{"compound": "BiScS3", "system": "two-dimensional crystal", "method": "LDA", "valence band maximum below the vacuum level [eV]": 6.73}
{"compound": "ordered Nb0.5Ta0.5P", "space_group": "P-6m2, no. 187", "system": "-2% uniaxial strain parallel to [1-100]", "method": "optB88-vdW", "density of states within about 0.2 eV of the Fermi energy [states/eV per atom]": 0.171, "avg. Fermi velocity v_F [10⁵ m/s]": 3.638}
{"compound": "Ga4AsN3", "space_group": "P-43m, no. 215", "method": "r2SCAN0", "remark": "doubtful: the k-mesh, or the interpolation on it, may be too coarse", "theoretical band gap [eV]": 0.89}
{"compound": "As2Se3", "system": "two-dimensional crystal", "method": "HSE06@PBE", "valence band maximum below the vacuum level [eV]": 5.41}
{"compound": "β-Sn3N4", "system": "+1.5% uniaxial strain parallel to [0001]", "method": "r²SCAN", "V/N [Å³ per atom]": 16.8}
{"compound": "ordered Mg0.25Zn0.75O", "space_group": "P1, no. 1", "system": "42% unlike-species pairs, Cm ordering", "method": "rigid-ion Morse (force field)", "V/N [Å³ per atom]": 11.7}
{"compound": "ordered Ba0.5Sr0.5Hf0.5Zr0.5O3", "space_group": "P4_2/m, no. 84", "method": "GGA-PBEsol", "ρ_calc [g cm⁻³]": 6.974, "average distance from each atom to its closest neighbor [Å]": 2.201, "unit cell dimension a [Å]": 5.811, "unit cell dimension c [Å]": 8.331, "⟨d_NN⟩ (Hf site, 6-fold coordination) [Å]": 2.078}
{"compound": "MnSnO4", "space_group": "Cmmm", "method": "RPBE", "maximum site-projected spin moment [μ_B]": 2.727}
{"compound": "Zr2Nb3C2N3", "space_group": "R3m", "system": "+1% biaxial strain in the (11-20) plane", "method": "LDA", "density of states within about 0.2 eV of the Fermi energy [states/eV per atom]": 0.349}
{"compound": "NaH", "space_group": "Fm-3m", "system": "-0.5% biaxial strain in the (001) plane", "experiment": "unstrained NaH (Fm-3m): volume = 14.53 Å³/atom (diffraction)", "method": "GGA-PBEsol", "V/N [Å³ per atom]": 13.7}
{"compound": "B2 CoFe", "method": "GGA-PBEsol", "remark": "without LO-TO splitting", "highest phonon wavenumber at q = 0 (without LO–TO splitting) [cm-1]": 258}
{"compound": "TaReSi", "space_group": "Ima2, no. 46", "system": "(100) biaxial strain, ε = +0.5%", "method": "r²SCAN", "density of states within about 0.4 eV of the Fermi energy [states/eV per atom]": 0.419, "strain energy per atom [meV/atom]": 0.913, "average in-plane stress (tensile positive) [GPa]": 1.779}
{"compound": "Sr4MgHf3O10", "space_group": "I-4m2, no. 119", "method": "GGA-PBEsol", "V/N [Å³ per atom]": 16.5}
{"compound": "CaH2O2", "system": "sheet, -1.5% biaxial strain in its plane", "method": "GGA-PBEsol", "minimum optical phonon frequency ω_min at the Γ point (imaginary modes negative) [cm-1]": 248.1}
{"compound": "SrAlGa", "space_group": "P-6m2, no. 187", "method": "BLYP", "remark": "doubtful: it includes the strain energy of another functional's geometry", "formation enthalpy [eV atom⁻¹]": -0.48}
{"compound": "Li2CdZnP2", "space_group": "R3m", "system": "-1% biaxial strain in the (0001) plane", "method": "HSE06@PBE", "theoretical band gap [eV]": 1.84}
{"compound": "Pd3CuSn4", "space_group": "P-3m1, no. 164", "method": "PET-OMat-S (machine-learned potential)", "minimum optical phonon frequency ω_min at the Γ point (imaginary modes negative) [cm-1]": 61.18}
{"compound": "γ-Ni", "experiment": "C11 = 246.5 GPa (cubic, single crystal, 298 K), C12 = 147.3 GPa (cubic, single crystal, 298 K), C44 = 124.7 GPa (fcc), Poisson's ratio = 0.31 (polycrystal, 295 K), longitudinal speed of sound = 6040 m/s (298 K), transverse speed of sound = 3078 m/s, or 3.078 km/s (293 K, unmagnetized, hard)", "method": "GGA-PBE", "second-order elastic constant C11 [GPa]": 271.2, "second-order elastic constant C12 [GPa]": 155.5, "second-order elastic constant C44 [GPa]": 129.2, "Poisson's ratio ν_H in the Hill approximation": 0.292, "speed of sound (longitudinal, polycrystalline) [km s⁻¹]": 6.009, "polycrystalline shear wave velocity [km s⁻¹]": 3.255}
{"compound": "SnSiO4", "space_group": "Cmmm", "system": "+2.4% biaxial strain in the (001) plane, other dimensions held", "method": "HSE", "theoretical E_g^dir [eV]": 3.154}
{"compound": "PbSe", "system": "two-dimensional crystal", "method": "GGA-PBE", "electron affinity [eV]": 3.24}
{"compound": "Ag4Br3Cl", "space_group": "Pm-3m", "method": "GGA-PBEsol", "formation enthalpy [eV atom⁻¹]": -0.39}
{"compound": "PtSTe", "space_group": "P3m1, no. 156", "system": "at 1 gigapascals", "method": "r2SCAN+D3(BJ)", "relative volume change [%]": -1.827}
{"compound": "Sr2CP2Cl2", "space_group": "C2/m, no. 12", "system": "(001) biaxial strain, ε = -3%", "method": "PBE0@PBE", "theoretical E_g^dir [eV]": 3.039}
{"compound": "B2NSb", "space_group": "Cm, no. 8", "method": "LDA", "density of states within about 0.2 eV of the Fermi energy [states/eV per atom]": 0.255, "avg. Fermi velocity v_F [10⁵ m/s]": 6.934}